At the r2SCAN meta-GGA level, Sr5Mo2N7 (P-1) shows a volume of 17.8 Å³ per atom. When it is measured, the volume is 17.53 Å³/atom (diffraction).

At the r2SCAN+rVV10 level, Cs2AsCl5 (I4mm) shows a volume of 33.2 Å³ per atom.

According to r2SCAN meta-GGA, CoAl31O48 (R3, No. 146) has a volume of 8.5 Å³ per atom.

At the r2SCAN meta-GGA level, monoclinic rubidium tantalate shows a volume of 16.7 Å³ per atom. As measured, it has a volume of 16.53 Å³/atom (diffraction).

At the r2SCAN+rVV10 level, Cu2GeTeS2 (Imm2) shows a volume of 20.6 Å³ per atom.

According to r2SCAN meta-GGA, ScMoO4 (Pbcn) has a volume of 11.5 Å³ per atom.

According to HSE06 hybrid DFT, GeSi2H (P-3m1, No. 164) has a volume of 20.4 Å³ per atom.

According to r2SCAN meta-GGA, Zn2Te3O8 (C2/c, No. 15) has a volume of 14.8 Å³ per atom. In the lab, Zn2Te3O8 (C2/c) shows a volume of 14.82 Å³/atom (diffraction).

According to r2SCAN+rVV10, SmBiS3 (Pnma, No. 62) has a volume of 23.8 Å³ per atom.

At the r2SCAN meta-GGA level, MgHf23N12 (Pmm2, No. 25) shows a volume of 15.3 Å³ per atom.

At the r2SCAN+U level, MoP2O7 (Pa-3, No. 205) shows a volume of 14.2 Å³ per atom. When it is measured, the volume is 12.53 Å³/atom (diffraction).

According to r2SCAN meta-GGA, Fe4Pt5Zn (C2/m, No. 12) has a volume of 14.0 Å³ per atom.

At the r2SCAN meta-GGA level, Hf4FeN2 (Cmcm, No. 63) shows a volume of 14.5 Å³ per atom.

At the r2SCAN meta-GGA level, DyMnSi (Pnma, No. 62) shows a volume of 19.0 Å³ per atom.

At the r2SCAN+rVV10 level, Sn3Te4 (R-3m, No. 166) shows a volume of 32.1 Å³ per atom.

According to r2SCAN meta-GGA, Zr18Ta18C27O (C2/m, No. 12) (NM calculation) has a volume of 13.4 Å³ per atom.

At the HSE06 hybrid DFT level, CdAsP (I212121, No. 24) shows a volume of 23.9 Å³ per atom.

According to r2SCAN+rVV10, Na2CuAs (Cmcm) has a volume of 20.2 Å³ per atom.

At the r2SCAN meta-GGA level, Sc3Mn4Ge4 (Immm, No. 71) shows a volume of 17.1 Å³ per atom.

At the r2SCAN meta-GGA level, CoAl3 (P63/mmc, No. 194) shows a volume of 13.8 Å³ per atom.

According to r2SCAN+rVV10, TiNbB2 (Amm2, No. 38) has a volume of 10.9 Å³ per atom.

According to r2SCAN+rVV10, Sr14Sn3As12 (R3, No. 146) has a volume of 29.3 Å³ per atom.

At the r2SCAN meta-GGA level, CuGaSeS (I212121, No. 24) shows a volume of 20.1 Å³ per atom.

According to r2SCAN meta-GGA, Zr2Fe3Si (P63/mmc, No. 194) has a volume of 14.6 Å³ per atom.

At the HSE06+D3 level, Tl2TeO2F4 (C2/m, No. 12) shows a volume of 19.1 Å³ per atom.

At the DFT (PBEsol) level, NbW4Si10 (I4/mmm) shows a volume of 13.6 Å³ per atom.

According to r2SCAN0, Ba8Zr7TiO24 (P4mm, No. 99) has a volume of 14.4 Å³ per atom.

According to r2SCAN+rVV10, KZnAsO4 (I-4) has a volume of 16.8 Å³ per atom.

According to r2SCAN meta-GGA, BaGeN (P4/nmm) has a volume of 22.3 Å³ per atom.

According to HSEsol, CdIn2Br4 (Pbam, No. 55) has a volume of 32.1 Å³ per atom.

At the r2SCAN meta-GGA level, SrAu2In2 (Pnma) shows a volume of 24.8 Å³ per atom. In the lab, it shows a volume of 24.10 Å³/atom (273 K, diffraction).

According to r2SCAN+rVV10, Ca4Ti4O11 (P1) has a volume of 11.8 Å³ per atom.